Calculated properties

Calculations on Ge3N4 [P31c] with Boltzmann equation in r²SCAN yield a relative coherence contribution to the lattice thermal conductivity at 300 K (BTE, r2SCAN) of 0.87 %, a max-to-min anisotropy ratio of the phonon thermal conductivity at 300 K from r²SCAN BTE calculations of 1.53, a lattice thermal conductivity along the least conductive direction at 300 K (BTE, r2SCAN) of 38.62 W/m-K, a ⟨Γ/ω⟩ (phonon BTE, r2SCAN, 300 K) of 0.21 % and an avg. lattice thermal conductivity (LTC) at 300 K with the r2SCAN meta-GGA of 45.5 W/m-K.
Calculations on alpha-GaAgO2 with Boltzmann equation in r²SCAN yield a relative coherence contribution to the lattice thermal conductivity at 300 K (BTE, r2SCAN) of 0.73 %, a max-to-min anisotropy ratio of the phonon thermal conductivity at 300 K from r²SCAN BTE calculations of 1.42, a lattice thermal conductivity along the least conductive direction at 300 K (BTE, r2SCAN) of 20.37 W/m-K, a ⟨Γ/ω⟩ (phonon BTE, r2SCAN, 300 K) of 1.50 % and an avg. lattice thermal conductivity (LTC) at 300 K with the r2SCAN meta-GGA of 23.2 W/m-K.
Calculations on lanthanum yttrium oxide (La3YO6) [Ia-3] with Boltzmann equation in r²SCAN yield a relative coherence contribution to the lattice thermal conductivity at 300 K (BTE, r2SCAN) of 9.61 %, a max-to-min anisotropy ratio of the phonon thermal conductivity at 300 K from r²SCAN BTE calculations of 1.00, a lattice thermal conductivity along the least conductive direction at 300 K (BTE, r2SCAN) of 6.42 W/m-K, a ⟨Γ/ω⟩ (phonon BTE, r2SCAN, 300 K) of 2.13 % and an avg. lattice thermal conductivity (LTC) at 300 K with the r2SCAN meta-GGA of 6.42 W/m-K.
Calculations on barium gallium arsenide (BaGa2As2) [P21/c] with Boltzmann equation in r²SCAN yield a relative coherence contribution to the lattice thermal conductivity at 300 K (BTE, r2SCAN) of 6.84 %, a maximum-to-minimum directional phonon thermal conductivity ratio at 300 K from the r²SCAN functional of 1.45, a lattice thermal conductivity along the least conductive direction at 300 K (r2SCAN) of 1.76 W/m-K, a mode-averaged phonon linewidth normalized by frequency at 300 K with the r2SCAN meta-GGA of 1.5 % and a κl,avg (300 K, phonon BTE, r2SCAN) of 2.12 W/m-K.
With Boltzmann equation in r²SCAN+rVV10, we obtain for InGeSe [R-3m] a relative coherence contribution to the lattice thermal conductivity at 300 K (BTE, r2SCAN) of 0.37 %, a max-to-min anisotropy ratio of the phonon thermal conductivity at 300 K from r²SCAN BTE calculations of 8.52, a lattice thermal conductivity along the least conductive direction at 300 K (BTE, r2SCAN) of 1.90 W/m-K, a ⟨Γ/ω⟩ (phonon BTE, r2SCAN, 300 K) of 0.59 % and a κl,avg (300 K, phonon BTE, r2SCAN) of 11.41 W/m-K.
Calculations on chalcopyrite SnZnP2 with Boltzmann equation in r²SCAN yield a relative coherence contribution to the lattice thermal conductivity at 300 K (BTE, r2SCAN) of 0.45 %, a max-to-min anisotropy ratio of the phonon thermal conductivity at 300 K from r²SCAN BTE calculations of 1.02, a lattice thermal conductivity along the least conductive direction at 300 K (BTE, r2SCAN) of 37.97 W/m-K, a ⟨Γ/ω⟩ (phonon BTE, r2SCAN, 300 K) of 0.36 % and a κl,avg (300 K, phonon BTE, r2SCAN) of 38.28 W/m-K. Experiment gives it a thermal conductivity of 4.2 W/(m K) (polycrystal, 300 K, flash thermal diffusivity).
Calculations on lanthanum neodymium telluride (LaNdTe3) [Pnma] with Boltzmann equation in r²SCAN+rVV10 yield a relative coherence contribution to the lattice thermal conductivity at 300 K (BTE, r2SCAN) of 9.38 %, a max-to-min anisotropy ratio of the phonon thermal conductivity at 300 K from r²SCAN BTE calculations of 1.93, a lattice thermal conductivity along the least conductive direction at 300 K (BTE, r2SCAN) of 1.12 W/m-K, a ⟨Γ/ω⟩ (phonon BTE, r2SCAN, 300 K) of 1.24 % and a direction-averaged lattice thermal conductivity κL at 300 K from dispersion-corrected r2SCAN of 1.64 W/m-K.
With Boltzmann equation in r²SCAN+rVV10, we obtain for CdSbAs [C2] a relative coherence contribution to the lattice thermal conductivity at 300 K (BTE, r2SCAN) of 4.00 %, a max-to-min anisotropy ratio of the phonon thermal conductivity at 300 K from r²SCAN BTE calculations of 1.91, a lattice thermal conductivity along the least conductive direction at 300 K (BTE, r2SCAN) of 1.70 W/m-K, a ⟨Γ/ω⟩ (phonon BTE, r2SCAN, 300 K) of 2.60 % and a direction-averaged lattice thermal conductivity κL at 300 K from dispersion-corrected r2SCAN of 2.22 W/m-K.
Calculations on cadmium beryllium telluride (Cd4BeTe5) [I-4] with Boltzmann equation in r²SCAN yield a relative coherence contribution to the lattice thermal conductivity at 300 K (BTE, r2SCAN) of 2.21 %, a max-to-min anisotropy ratio of the phonon thermal conductivity at 300 K from r²SCAN BTE calculations of 1.15, a lattice thermal conductivity along the least conductive direction at 300 K (BTE, r2SCAN) of 3.54 W/m-K, a ⟨Γ/ω⟩ (phonon BTE, r2SCAN, 300 K) of 1.35 % and an avg. lattice thermal conductivity (LTC) at 300 K with the r2SCAN meta-GGA of 3.9 W/m-K.
Calculations on luzonite-type Ga3InAs4 with Boltzmann equation in r²SCAN+rVV10 yield a relative coherence contribution to the lattice thermal conductivity at 300 K (BTE, r2SCAN) of 1.00 %, a max-to-min anisotropy ratio of the phonon thermal conductivity at 300 K from r²SCAN BTE calculations of 1.00, a lattice thermal conductivity along the least conductive direction at 300 K (BTE, r2SCAN) of 24.37 W/m-K, a ⟨Γ/ω⟩ (phonon BTE, r2SCAN, 300 K) of 0.70 % and a direction-averaged lattice thermal conductivity κL at 300 K from dispersion-corrected r2SCAN of 24.4 W/m-K.
Calculations on YAlO3 [Pnma] with Boltzmann equation in r²SCAN+rVV10 yield a relative coherence contribution to the lattice thermal conductivity at 300 K (BTE, r2SCAN) of 5.06 %, a max-to-min anisotropy ratio of the phonon thermal conductivity at 300 K from r²SCAN BTE calculations of 1.25, a lattice thermal conductivity along the least conductive direction at 300 K (BTE, r2SCAN) of 10.37 W/m-K, a ⟨Γ/ω⟩ (phonon BTE, r2SCAN, 300 K) of 1.46 % and a direction-averaged lattice thermal conductivity κL at 300 K from dispersion-corrected r2SCAN of 12.0 W/m-K. When YAlO3 (Pnma) is measured, the thermal conductivity is 11 W/(m K) (orthorhombic).
Calculations on MgCu2SiS4 [Pmn21] with Boltzmann equation in r²SCAN yield a relative coherence contribution to the lattice thermal conductivity at 300 K (BTE, r2SCAN) of 4.00 %, a maximum-to-minimum directional phonon thermal conductivity ratio at 300 K from the r²SCAN functional of 1.28, a lattice thermal conductivity along the least conductive direction at 300 K (r2SCAN) of 4.15 W/m-K, a mode-averaged phonon linewidth normalized by frequency at 300 K with the r2SCAN meta-GGA of 2.7 % and a κl,avg (300 K, phonon BTE, r2SCAN) of 4.80 W/m-K.
With Boltzmann equation in r²SCAN, we obtain for terbium magnesium selenide (Tb2MgSe4) [Fd-3m] a relative coherence contribution to the lattice thermal conductivity at 300 K (BTE, r2SCAN) of 3.75 %, a max-to-min anisotropy ratio of the phonon thermal conductivity at 300 K from r²SCAN BTE calculations of 1.00, a lattice thermal conductivity along the least conductive direction at 300 K (BTE, r2SCAN) of 4.72 W/m-K, a ⟨Γ/ω⟩ (phonon BTE, r2SCAN, 300 K) of 1.32 % and an avg. lattice thermal conductivity (LTC) at 300 K with the r2SCAN meta-GGA of 4.7 W/m-K.
Calculations on CaPbTeO6 [P312] with Boltzmann equation in r²SCAN yield a relative coherence contribution to the lattice thermal conductivity at 300 K (BTE, r2SCAN) of 3.00 %, a max-to-min anisotropy ratio of the phonon thermal conductivity at 300 K from r²SCAN BTE calculations of 1.85, a lattice thermal conductivity along the least conductive direction at 300 K (BTE, r2SCAN) of 3.53 W/m-K, a ⟨Γ/ω⟩ (phonon BTE, r2SCAN, 300 K) of 1.40 % and an avg. lattice thermal conductivity (LTC) at 300 K with the r2SCAN meta-GGA of 5.53 W/m-K.
With Boltzmann equation in r²SCAN+rVV10, we obtain for AgZnGaSe3 [Cm] a relative coherence contribution to the lattice thermal conductivity at 300 K (BTE, r2SCAN) of 5.62 %, a r2SCAN+rVV10 anisotropy ratio (max/min) of the lattice thermal conductivity at 300 K of 1.59, a lowest directional κL at 300 K (r2SCAN+vdW) of 1.47 W/m-K, a r2SCAN+vdW average phonon linewidth-to-frequency ratio at 300 K of 3.4 % and a κl,avg (300 K, phonon BTE, r2SCAN) of 1.84 W/m-K.
With Boltzmann equation in r²SCAN+rVV10, we obtain for Sc2SiTe4 [C2/m] a relative coherence contribution to the lattice thermal conductivity at 300 K (BTE, r2SCAN) of 18.60 %, a r2SCAN+rVV10 anisotropy ratio (max/min) of the lattice thermal conductivity at 300 K of 1.52, a lowest directional κL at 300 K (r2SCAN+vdW) of 0.97 W/m-K, a r2SCAN+vdW average phonon linewidth-to-frequency ratio at 300 K of 6.1 % and a κl,avg (300 K, phonon BTE, r2SCAN) of 1.17 W/m-K.
Calculations on BeCdPb2As4 [I-42m] with Boltzmann equation in r²SCAN+rVV10 yield a relative coherence contribution to the lattice thermal conductivity at 300 K (BTE, r2SCAN) of 0.69 % and a r2SCAN+vdW average phonon linewidth-to-frequency ratio at 300 K of 0.9 %.
With Boltzmann equation in r²SCAN, we obtain for gadolinium zinc titanium oxide (Gd2ZnTiO6) [P21/c] a relative coherence contribution to the lattice thermal conductivity at 300 K (BTE, r2SCAN) of 13.92 % and a ⟨Γ/ω⟩ (phonon BTE, r2SCAN, 300 K) of 3.49 %.
With Boltzmann equation in r²SCAN, we obtain for strontium samarium oxide (SrSm2O4) [Fd-3m] a relative coherence contribution to the lattice thermal conductivity at 300 K (BTE, r2SCAN) of 3.48 %, a max-to-min anisotropy ratio of the phonon thermal conductivity at 300 K from r²SCAN BTE calculations of 1.00, a lattice thermal conductivity along the least conductive direction at 300 K (BTE, r2SCAN) of 11.67 W/m-K, a ⟨Γ/ω⟩ (phonon BTE, r2SCAN, 300 K) of 2.06 % and an avg. lattice thermal conductivity (LTC) at 300 K with the r2SCAN meta-GGA of 11.7 W/m-K.
Calculations on magnesium gallium oxide (MgGa10O16) [R3m] with Boltzmann equation in r²SCAN yield a relative coherence contribution to the lattice thermal conductivity at 300 K (BTE, r2SCAN) of 7.67 %, a max-to-min anisotropy ratio of the phonon thermal conductivity at 300 K from r²SCAN BTE calculations of 1.08, a lattice thermal conductivity along the least conductive direction at 300 K (BTE, r2SCAN) of 12.63 W/m-K, a ⟨Γ/ω⟩ (phonon BTE, r2SCAN, 300 K) of 1.65 % and an avg. lattice thermal conductivity (LTC) at 300 K with the r2SCAN meta-GGA of 13.0 W/m-K.
With Boltzmann equation in r²SCAN+rVV10, we obtain for cubic In2CdS4 a relative coherence contribution to the lattice thermal conductivity at 300 K (BTE, r2SCAN) of 6.82 %, a max-to-min anisotropy ratio of the phonon thermal conductivity at 300 K from r²SCAN BTE calculations of 1.00, a lattice thermal conductivity along the least conductive direction at 300 K (BTE, r2SCAN) of 6.16 W/m-K, a ⟨Γ/ω⟩ (phonon BTE, r2SCAN, 300 K) of 2.24 % and a κl,avg (300 K, phonon BTE, r2SCAN) of 6.16 W/m-K.
With Boltzmann equation in r²SCAN+rVV10, we obtain for chalcopyrite SnMgAs2 a relative coherence contribution to the lattice thermal conductivity at 300 K (BTE, r2SCAN) of 0.93 %, a max-to-min anisotropy ratio of the phonon thermal conductivity at 300 K from r²SCAN BTE calculations of 1.04, a lattice thermal conductivity along the least conductive direction at 300 K (BTE, r2SCAN) of 12.87 W/m-K, a ⟨Γ/ω⟩ (phonon BTE, r2SCAN, 300 K) of 0.76 %, a κl,avg (300 K, phonon BTE, r2SCAN) of 13.05 W/m-K and a r²SCAN+rVV10 κl,avg at T = 300 K and grain size d = 20 nm of 2.39 W/m-K.
Calculations on Re4As6Se3 [R3m] with Boltzmann equation in r²SCAN yield a relative coherence contribution to the lattice thermal conductivity at 300 K (BTE, r2SCAN) of 0.56 % and a ⟨Γ/ω⟩ (phonon BTE, r2SCAN, 300 K) of 0.28 %.
Calculations on Zn2Si2AsP3 [C2] with Boltzmann equation in r²SCAN yield a relative coherence contribution to the lattice thermal conductivity at 300 K (BTE, r2SCAN) of 0.35 %, a max-to-min anisotropy ratio of the phonon thermal conductivity at 300 K from r²SCAN BTE calculations of 1.20, a lattice thermal conductivity along the least conductive direction at 300 K (BTE, r2SCAN) of 20.80 W/m-K, a ⟨Γ/ω⟩ (phonon BTE, r2SCAN, 300 K) of 0.71 % and an avg. lattice thermal conductivity (LTC) at 300 K with the r2SCAN meta-GGA of 23.1 W/m-K.